Computed values

PBEsol run on Nb₂O₅ in Pmmn finished: atomic volume = 14 Å3/atom [experimental value: Nb2O5 (C2/c): volume = 11.91 Å³/atom (diffraction)]
MACE-MPA-0 (machine-learned potential) run on TiNbCo₄ in F-43m, under biaxial strain of +1.2% in the (111) plane finished: atomic volume = 13 Å3/atom
PBEsol run on Ni₂AuSn in Cmcm, [100] axis strained uniaxially by -2.4% finished: atomic volume = 14 Å3/atom
MACE-MPA-0+D3(BJ) (machine-learned potential) run on BAl2As2Sb in Imm2 finished: atomic volume = 21 Å3/atom
PBEsol run on rutile NbO₂ finished: atomic volume = 12 Å3/atom [experimental value: NbO2 (I41/a): volume = 11.59 Å³/atom (diffraction)]
PET-OMAD-S (machine-learned potential) run on TlAlPAs in P3m1 finished: atomic volume = 25 Å3/atom
MACE-MPA-0 (machine-learned potential) run on InSn in P6₃/mmc, under biaxial strain of -1% in the (11-20) plane finished: atomic volume = 30 Å3/atom
GFN1-xTB (tight binding) run on GaN in P-6m2 finished: atomic volume = 12 Å3/atom [experimental value: GaN (P63mc): volume = 11.52 Å³/atom (diffraction)]
r2SCAN run on Ru in Fm-3m finished: atomic volume = 14 Å3/atom [experimental value: Ru (P63/mmc): volume = 13.57 Å³/atom (diffraction)]
PBE+U run on CsAgMnF₆ in Imma finished: atomic volume = 18 Å3/atom
LDA run on IrAg in R-3m finished: atomic volume = 15 Å3/atom
LDA run on Cu₂CdO₄ in I4₁/amd finished: atomic volume = 12 Å3/atom
SevenNet-0 (machine-learned potential) run on Mo₃MnN₄ in P2/m finished: atomic volume = 10 Å3/atom
r2SCAN run on Zr3TiN4 in I4/mmm finished: atomic volume = 12 Å3/atom
LDA run on PdNi₃ in Pmmm finished: atomic volume = 11 Å3/atom
PET-OMAD-S+D3(BJ) (machine-learned potential) run on MoW3S8 in Imm2, +2.4% uniaxial strain along [001] finished: atomic volume = 17 Å3/atom
r2SCAN run on VWGe₂Si₂ in P4/mmm, under biaxial strain of -1% in the (001) plane finished: atomic volume = 14 Å3/atom
r2SCAN run on A-type Sc₂O₃ finished: atomic volume = 11 Å3/atom [experimental value: Sc2O3 (Ia-3): volume = 11.92 Å³/atom (diffraction)]
CHGNet 0.3.0 (machine-learned potential) run on B₃Al₂Sb₅ in I-4m2, under biaxial strain of +0.5% in the (001) plane (remark: doubtful: it relaxed to a cell whose proportions differ from the given one's by over 8%) finished: atomic volume = 22 Å3/atom
GFN1-xTB (tight binding) run on ordered In₀.₂₅Ga₀.₇₅N in P3m1, [0001] axis strained uniaxially by -0.8% finished: atomic volume = 14 Å3/atom
LDA run on TiO2 in C2 finished: atomic volume = 24 Å3/atom [experimental value: TiO2 (P42/mnm): volume = 10.41 Å³/atom (diffraction)]
AM05 run on ordered ZnS₀.₅Se₀.₅ in P3m1 finished: atomic volume = 21 Å3/atom
rev-vdW-DF2 run on NiSBr in Pmmn finished: atomic volume = 20 Å3/atom
PBE+D3(BJ) run on ordered As₂Se₀.₇₅S₀.₂₅ in P3m1 finished: atomic volume = 21 Å3/atom